When In2PAs (P3m1) is calculated with DFT-PBE, the computed bandgap energy is 0.15 eV.

When MnFe3Pt2Pd2 (Pmmm) (+2.4% uniaxial strain along [100]) is calculated with DFT-PBEsol, the computed bandgap energy is 0.00 eV.

We ran hybrid DFT (HSE06) on a sheet of W2S3Se and found that its computed bandgap energy is 2.23 eV.

In the lab, WMoS4 (alloy, P63/mmc) at ambient pressure shows a band gap of 1.4 eV (photoluminescence at ambient conditions). When WMoS4 (P-6m2) (under an applied pressure of 1.5 GPa) is calculated with DFT-PBE, the computed bandgap energy is 0.70 eV.

We ran DFT-PBE on GeTiCSn (Pmm2) (+1% biaxial strain in the (001) plane, other dimensions held) and found that its computed bandgap energy is 0.00 eV.

We ran DFT-PBE on Zr3HfO8 (I-42m) and found that its computed bandgap energy is 4.20 eV.

In experiments on HgSO4 (Pmn21), the band gap is 4.13 eV (298 K, UV-Vis-NIR transmittance). We ran DFT-PBE on HgSO4 (F-43m) (remark: doubtful) and found that its computed bandgap energy is 1.50 eV.

When Cs3RbPt2Cl12 (P-4m2) (+4.5% shear deformation between [001] and [100]) is calculated with hybrid DFT (HSE06), the computed bandgap energy is 3.42 eV.

In experiments on In2O3 (bixbyite), the band gap is 2.7 eV (approximate, at zone centre, ARPES). When In2O3 (P-3m1) is calculated with DFT-PBE, the computed bandgap energy is 0.44 eV.

When SnSi2CGe2 (Imm2) (uniaxial strain ∥ [010]: +2.4%, transverse dimensions constant) is calculated with DFT-PBE, the computed bandgap energy is 0.00 eV.

When Al3As2Sb (P3m1) (-1% biaxial strain in the (0001) plane) is calculated with r2SCAN+D3(BJ), the computed bandgap energy is 0.86 eV.

We ran B3LYP on TiGeO4 (Cmmm) (-2% biaxial strain in the (100) plane) and found that its computed bandgap energy is 3.18 eV.

As measured, Nb2O5 (P2/m) has a band gap of 3.1 eV (monoclinic, powder, diffuse reflectance spectroscopy). When Nb2O5 (P2/m) is calculated with HSE06@PBE, the computed bandgap energy is 3.57 eV.

When TiTaCo6 (P4/mmm) is calculated with SCAN, the computed bandgap energy is 0.00 eV.

When BiIr2NbS8 (Pmn21) is calculated with r2SCAN+D3(BJ), the computed bandgap energy is 0.15 eV.

We ran HSE06@PBE on BeZnSe2 (R3m) and found that its computed bandgap energy is 3.34 eV.

When Sc3GaAs4 (P3m1) (lattice parameters set to In3GaAs4 values) is calculated with hybrid DFT (HSE06), the computed bandgap energy is 1.59 eV.

In the lab, LiNbO3 (R3c) at ambient pressure shows an optical gap of 3.72 eV (single crystal, nominally pure, congruent composition (Li-deficient), optical transmission edge). When lithium metaniobate (Cc) (under an applied pressure of 12 GPa) is calculated with DFT-PBEsol, the computed bandgap energy is 3.59 eV.

In experiments on CdS (phase not stated), the band gap is 2.4 eV (bulk macrocrystals). We ran HSE06@PBE on cadmium monosulfide (P63mc) and found that its computed bandgap energy is 2.07 eV.

We ran HSE06@PBE on cesium hexabromoselenate(IV) (Fm-3m) (+1% equibiaxial strain in (001)) and found that its computed bandgap energy is 2.58 eV.

We ran DFT-PBEsol on IrCo2 (I4/mcm) and found that its computed bandgap energy is 0.00 eV.

We ran GLLB-SC on Pb2SnSe2Te (I4mm) (-1.5% uniaxial strain parallel to [100]) and found that its computed bandgap energy is 0.28 eV.

We ran hybrid DFT (HSE06) on Ti2N2ClBr (Pmm2) and found that its computed bandgap energy is 1.54 eV.

We ran WC on Mg6N2PSb (P4/mmm) (-2.4% uniaxial strain parallel to [110]) and found that its computed bandgap energy is 1.13 eV.